Calculated properties

crystal & system & functional & average volume per atom [A^3/atom] & measured \\
\hline
wurtzite cadmium sulfide & external pressure of 1 GPa & Stillinger-Weber (force field) & 24.4 & CdS (P63mc) at ambient pressure: volume 25.12 Å³/atom (diffraction) \\